Computed values

| Compound | Space group | Functional | Result | measured |
|---|---|---|---|---|
| IrNi3Y4 | Pmm2 | r2SCAN | total magnetic moment per atom 0.00 μB/atom | - |
| Y16C7AsS8 | P-1 | HSE06 | atomic volume 19.4 Å³ per atom | - |
| Cu2GeTeS2 | Cc | r2SCANh | atomic volume 20.8 Å³ per atom | - |
| Al3GaN4 | Pm | HSE06 | theoretical smallest valence-to-conduction band separation at the same k-point 4.93 eV; theoretical electronic band gap E_g with SOC included 4.92 eV | Al0.75Ga0.25N (alloy, wurtzite, P63mc): band gap = 5.25 eV (film, 300 K, deep-UV photoluminescence); Al3GaN4 (alloy, P63mc): band gap = 5.2 eV (film, doped, 295 K, photoluminescence) |
| D03 Ta3W | Fm-3m | r2SCAN with the RPA's correction | mean formation energy of a set of vacancies (RPA-corrected) 3.29 eV | - |
| K2ZnSb(SH)S3 | P-1 | r2SCAN | depth of the in-gap state of the self-trapped hole 0.93 eV; self-trapping energy E_ST of a hole 0.25 eV | - |
| Zn2AuMg | P63mc | PBEsol | atomic volume 16.7 Å³ per atom | - |
| BeAgCu3Y | R3m | r2SCAN | heat of formation -0.20 eV atom⁻¹ | - |